DFT results

Q: What does B3LYP give for RhSn2 in I4/mcm, no. 140?
A: The volume is 20.6 Å³ per atom.
In experiments on RhSn2 (I4/mcm), the volume is 19.25 Å³/atom (diffraction).

Task: estimate the PBE+D3 result for perovskite KNiF3 in Pm-3m.
Answer: volume 13.1 Å³ per atom

Q: What does r2SCAN, at 300 K with vibrations give for α-silver gallate?
A: The volume is 12.1 Å³ per atom.
As measured, AgGaO2 (Pna21) has a volume of 13.59 Å³/atom (293 K, diffraction).

Task: estimate the vdW-DF-cx result for tetragonal barium molybdate(VI).
Answer: volume 16.5 Å³ per atom
In experiments on it, the volume is 16.67 Å³/atom (298 K, diffraction).